{"compound": "NbAs (niobium arsenide)", "space_group": "I4_1md", "system": "biaxially strained by -1.5% in the (100) plane", "method": "PET-OMat-S (machine-learned potential)", "atomic volume [Å³ per atom]": 17.6, "expt.": "unstrained NbAs (I41md): volume 17.39 Å³/atom (diffraction)"}
{"compound": "ordered In0.5Ga0.5As0.5Sb0.5", "space_group": "I-4m2", "method": "PET-OMat-S (machine-learned potential)", "atomic volume [Å³ per atom]": 29.9}